First-principles data

With PBEsol, we obtain for Cu₂LiKBr₆ [No. 119] (under 1.5 GPa pressure) a volume of 24 Å³ per atom. With PBE, we obtain for La₃Mg [No. 221] a volume of 35 Å³ per atom. Experiment gives unstrained ZrN (Fm-3m) a volume of 11.99 Å³/atom (diffraction). With LDA, we obtain for ZrN [No. 194] (+1% uniaxial strain parallel to [0001]) a volume of 12 Å³ per atom. With PBE, we obtain for MnCoNi4Al4 [P4mm] (+3% biaxial strain in the (001) plane) a volume of 12 Å³ per atom. With SevenNet-l3i5 (machine-learned potential), we obtain for TaZr₃Hf₂N₆ [No. 156] (biaxial ε∥ = -1.5%, (0001) plane) a volume of 12 Å³ per atom. With r2SCAN, we obtain for Nb₃Sr₂BaO₉ [No. 123] (biaxial ε∥ = +0.8%, (110) plane) a volume of 13 Å³ per atom. Calculations on InGaSe2 [P-6m2] with PBE+D3 yield a volume of 28 Å³ per atom. With r2SCAN+rVV10, we obtain for WMo3S8 [Imm2] a volume of 18 Å³ per atom. Calculations on InCo₂ZrSc [No. 65] with LDA yield a volume of 16 Å³ per atom. Calculations on Cu3In4 [I4/mmm] with PBEsol yield a volume of 19 Å³ per atom. With GFN1-xTB (tight binding), we obtain for Al₂Ga₆NP₇ [No. 6] (biaxial ε∥ = -0.8%, (100) plane) a volume of 21 Å³ per atom. Calculations on Co₃Nd₂Sb₄ [No. 72] with PBE yield a volume of 22 Å³ per atom. Experimentally, unstrained CrNiAs (P-62m) has a volume of 13.09 Å³/atom (diffraction). Calculations on CrNiAs [P-62m] (-1.5% uniaxial strain along [11-20]) with MACE-MPA-0 (machine-learned potential) yield a volume of 13 Å³ per atom. With r2SCAN+D3(BJ)-ATM, we obtain for Al₃P₂As [No. 156] (-3.6% uniaxial strain parallel to [0001]) a volume of 21 Å³ per atom. With PBE, we obtain for HfSeN₂S [No. 119] a volume of 16 Å³ per atom. In experiments on unstrained Cu (Fm-3m), the volume is 11.60 Å³/atom (diffraction). With GFN1-xTB (tight binding), we obtain for fcc Cu (biaxial ε∥ = +2%, (001) plane) a volume of 14 Å³ per atom. Calculations on TiSi₆C₇ [No. 160] with MACE-MPA-0 (machine-learned potential) yield a volume of 11 Å³ per atom. Calculations on Nb₃N₅ [No. 63] with PBE yield a volume of 13 Å³ per atom. Calculations on SiSn [No. 8] (biaxial ε∥ = +1%, (010) plane) with PBE yield a volume of 28 Å³ per atom. With PBE+D3, we obtain for Ga₃PAs₂ [No. 119] a volume of 22 Å³ per atom. Measurements on unstrained Al2O3 (C2/m) find a volume of 9.37 Å³/atom (diffraction). With rigid-ion Morse (force field), we obtain for θ-Al2O3 [C2/m] (+1% uniaxial strain along [001]) a volume of 9 Å³ per atom. With PET-MAD-S 1.6 (machine-learned potential), we obtain for GeSi4C5 [R3m] a volume of 11 Å³ per atom. With PBE+D3(BJ), we obtain for AlB₃N₄ [No. 44] (under 0.5 GPa pressure) a volume of 10 Å³ per atom. Calculations on TiCoK₂O₄ [No. 25] with PBEsol yield a volume of 12 Å³ per atom. Experimentally, unstrained SnAu (P63/mmc) has a volume of 22.35 Å³/atom (diffraction). Calculations on NiAs-type SnAu (+2% uniaxial strain parallel to [11̄00]) with PBE yield a volume of 24 Å³ per atom. With PBE+D3(BJ), we obtain for ReSSe [P63mc] a volume of 18 Å³ per atom. Calculations on AlAgSSe [No. 160] with revPBE+D3(BJ) yield a volume of 23 Å³ per atom. With PBE, we obtain for CdGePBi [No. 160] a volume of 26 Å³ per atom. With PBEsol, we obtain for BiPt₂AgO₄ [No. 139] a volume of 14 Å³ per atom. With PBE, we obtain for CaBe2Ge2-type Pt₂SrAs₂ a volume of 21 Å³ per atom. Calculations on CuCoTi [No. 74] with PET-OMat-S (machine-learned potential) yield a volume of 13 Å³ per atom. With MACE-MPA-0+D3(BJ) (machine-learned potential), we obtain for MoWSe₄ [No. 164] (-1.5% uniaxial strain parallel to [112̄0]) a volume of 20 Å³ per atom.